Computed values

## MnAu6Zn (space group P6/mmm, No. 191)
DFT (r2SCAN) results
magnetic moment: 0.55 μB per atom

## BaMnGa3 (space group Pm-3m, No. 221)
SCAN results
magnetic moment: 0.00 μB per atom

## TbMnO3 (space group Pnma, No. 62)
DFT (r2SCAN) results
bulk modulus: 174 GPa
measured: bulk modulus 188 GPa (orthorhombic distorted perovskite, powder, 298 K, Birch-Murnaghan fit, synchrotron high-pressure XRD)

## AgAlTe2 (space group I-42d)
r2SCAN+rVV10 results
density: 5.36 g/cm³
energy above competing phases: -32 meV/atom
cohesive energy: 3.38 eV/atom

## Ca4ScAsS4 (space group P4/nmm, No. 129)
hybrid DFT (HSE06) results
calculated least direct gap: 0.11 eV

## NiP (space group Pbca, No. 61)
r2SCAN+rVV10 results
volume: 12.4 Å³ per atom
measured: volume 12.72 Å³/atom (diffraction)

## NiAl2 (space group Fm-3m, No. 225)
DFT (r2SCAN) results
magnetic moment: 0.00 μB per atom

## SrTiO (space group P2/c, No. 13)
DFT (r2SCAN) results
formation energy: -1.93 eV per atom

## Zn3Te2Se (space group Cc, No. 9)
r2SCAN+rVV10 results
magnetic moment: 0.00 μB per atom

## WFe3P2 (space group P2_1/m, No. 11)
DFT (r2SCAN) results
density: 9.81 g/cm³
cohesive energy: 5.06 eV/atom
states at Fermi level: 0.431 per eV per atom

## (0001) SbO2 surface (space group P-6m2, No. 187)
DFT (r2SCAN) results
remark: perhaps lowered by a distortion
surface energy: 0.95 J/m²

## (0 2 1) Ca3LaNi2Co2N4 surface (space group Cmm2, No. 35)
DFT (r2SCAN) results
surface energy: 1.28 J/m²

## Mg2FeOsO6 (space group R3)
r2SCAN+U results
volume: 10.3 Å³ per atom

## Sr2CoPdO4 (space group I4/mmm)
r2SCAN+U results
density: 6.11 g/cm³
energy above competing phases: 31 meV/atom

## Rb4Ba6Ni5Ir5O30 (space group R-3m)
DFT (r2SCAN) results
calculated least direct gap: 0.16 eV

## ilmenite-type NaNbO3 (space group R-3)
G0W0 from r2SCAN, before the exciton results
calculated band gap by G0W0, before the exciton: 6.34 eV

## Ta3Co5B2 (space group P4/mbm)
DFT (r2SCAN) results
formation energy: -0.37 eV per atom

## LaYH4 (space group I4_1/amd, No. 141)
DFT (r2SCAN) results
mass that the first step gives off as H2: 0.87 %

## Rb2CuFeCl6 (space group Fm-3m, No. 225)
r2SCAN+U+rVV10 results
bulk modulus: 42 GPa

## Nb3InBi (space group P4mm)
r2SCAN+rVV10 results
remark: the magnetic order is undecided
magnetic moment: 0.00 μB per atom

## GaCrMoTe4 (space group R3m, No. 160)
r2SCAN+rVV10 results
formation energy: -0.32 eV per atom

## MgTaO (space group R-3m, No. 166)
DFT (r2SCAN) results
density: 9.62 g/cm³
energy above competing phases: 290 meV/atom
cohesive energy: 5.86 eV/atom
states at Fermi level: 0.40 per eV per atom

## TiF2 (space group P-31m, No. 162)
r2SCAN+U results
formation energy: -3.25 eV per atom

## Zr2MoMn2Fe (space group Cmcm, No. 63)
DFT (r2SCAN) results
formation energy: -0.11 eV per atom